Calculated properties

## C40 VSi2 (space group P6222), -2.4% uniaxial strain along [11-20]
CHGNet 0.3.0 (machine-learned potential) results
wavenumber of the lowest-lying optical phonon at the Brillouin zone centre (negative if imaginary): 75.96 1/cm

## ZnSnO3 (space group Amm2)
MACE-MPA-0 (machine-learned potential) results
arithmetic mean of the Voigt and Reuss shear moduli: 22.62 GPa
E_VRH: 61.27 GPa
Poisson's ratio (Hill): 0.354
vL (polycrystal): 4.748 km s⁻¹
aggregate shear-wave velocity VS: 2.255 km s⁻¹
elastic-constant Debye temperature TD: 291.9 K

## ZnTe, +2.25% shear strain between [110] and [001]
bond-order (force field) results
E_strain: 1.141 meV per atom
shear stress σs: 0.592 GPa

## orthorhombic AlGa₅P₆ (space group C222)
r2SCAN meta-GGA results
ΔEf: -0.56 eV/atom

## KTlInTaSe4 (space group I222)
r2SCAN+D3(BJ) results
frequency of the highest optical mode at Γ in the computed cell: 277.2 1/cm
mixing energy relative to KTl₂TaSe₄ and KIn₂TaSe₄ in the I-42m structure: -1.988 meV per atom

## Hg2Zn2S3Se (space group R3m)
DFT-LDA results
volume: 22.6 Å3/atom

## orthorhombic MoTi₃Si₂ (space group Cmmm)
r2SCAN meta-GGA results
remark: without LO-TO splitting
ω_max(Γ): 378 1/cm

## HP3-SiS₂, +0.8% biaxial strain in the (001) plane
DFT (PBEsol) results
volume: 21.8 Å3/atom
measured: unstrained SiS2 (I-42d): volume 21.34 Å³/atom (diffraction)

## rhombohedral V₃HfS₆ (space group R-3)
DFT (PBEsol) results
volume: 18.3 Å3/atom

## monoclinic Sn₂Ge₃Se₆ (space group C2)
rVV10 results
electronic density of states near the Fermi level (within about 0.4 eV): 0.347 states/eV per atom

## WS2 (space group P63/mmc), on the lattice of WSe2
GW (G0W0@r2SCAN) results
theoretical band gap: 1.09 eV
measured: WS2 (P63/mmc): band gap 1.3 eV (single crystal, p-type)

## AuPd (space group Pmmn)
PBEsol+DMFT results
theoretical band gap: 0.00 eV

## cubic InRhTiMg (space group F-43m)
PET-OMat-S+D3(BJ) (machine-learned potential) results
vL (polycrystal): 5.041 km s⁻¹
aggregate shear-wave velocity VS: 2.429 km s⁻¹
elastic-constant Debye temperature TD: 321.1 K

## cubic InEr₃N (space group Pm-3m)
rMS-RPBEl results
volume: 22.3 Å3/atom
measured: volume 21.25 Å³/atom (diffraction)

## orthorhombic TiSi₃O₈ (space group Pmmm)
PET-OMat-S (machine-learned potential) results
average lattice thermal conductivity at 300 K: 22.41 W/m-K
average κL at 300 K (isotopically pure): 22.58 W/m-K

## cubic AgAuSrBa (space group F-43m)
MS2 results
ΔEf: -0.37 eV/atom

## ZrTiS4 (space group Imma)
r2SCANh results
remark: doubtful: it includes the strain energy of another functional's geometry
mixing energy relative to TiS₂ and ZrS₂ in the Fd-3m structure: 13.73 meV per atom

## tetragonal PbSrBr₄ (space group P4/mmm)
DFT (PBEsol) results
volume: 32.3 Å3/atom

## tetragonal AgOsY₂C (space group P4/mmm)
MS-PBEl results
theoretical band gap: 0.00 eV

## tetragonal Ni₄Mo (space group I4/m), -3% biaxial strain in the (001) plane
HSE06 hybrid DFT results
remark: without LO-TO splitting
ω_max(Γ): 282 1/cm

## rhombohedral Sr₂TeBr₂ (space group R-3m), +1.5% uniaxial strain along [0001]
HSE06+D3 results
theoretical band gap: 3.69 eV

## tetragonal Zn₃Cd₂Te₅ (space group I-4m2)
r2SCAN meta-GGA results
remark: without LO-TO splitting
ω_max(Γ): 190 1/cm

## Ba2TiMnSe6 (space group P-3m1), +2.25% biaxial strain in the (0001) plane
DFT-LDA results
remark: not the ground state
electronic density of states near the Fermi level (within about 0.2 eV): 0.324 states/eV per atom
electron spin polarization in an energy window around EF: -2.90 %
max. atomic spin moment ms: 2.687 Bohr magnetons

## hcp Ir
DFT (PBEsol) results
aggregate shear-wave velocity VS: 2.679 km s⁻¹
elastic-constant Debye temperature TD: 369.1 K
measured: Ir (fcc, Fm-3m): transverse speed of sound 3050 m/s, or 3.05 km/s, Debye temperature 425 K (0 K)

## ZrPtS2Se2 (space group P-3m1)
r2SCAN+D3(BJ) results
remark: without LO-TO splitting
ω_max(Γ): 337 1/cm

## tetragonal Ni₂PdHfGe₂ (space group P4mm), +1% biaxial strain in the (001) plane
WC results
electronic density of states near the Fermi level (within about 0.2 eV): 0.992 states/eV per atom

## monoclinic La₆AsP₂Sb₃ (space group C2/m)
rev-vdW-DF2 results
electronic density of states near the Fermi level (within about 0.4 eV): 0.221 states/eV per atom
mixing energy relative to La₂AsSb and La₂PSb in the R-3m structure: 1.145 meV per atom

## hexagonal Al₂Zr (space group P6/mmm), -3% uniaxial strain along [1-100]
HSE06 hybrid DFT results
wavenumber of the lowest-lying optical phonon at the Brillouin zone centre (negative if imaginary): 138.3 1/cm

## TaNi (space group P4/nmm)
DFT-LDA results
volume: 13.8 Å3/atom

## VGa (space group Cmcm)
r2SCAN meta-GGA results
remark: without LO-TO splitting
ω_max(Γ): 319 1/cm

## trigonal CaNa₂O₂ (space group P-3m1)
r2SCAN meta-GGA results
ΔEf: -2.08 eV/atom

## tetragonal Sn₈CoFe₃ (space group P422)
DFT (PBEsol) results
remark: doubtful
ΔEf: -0.07 eV/atom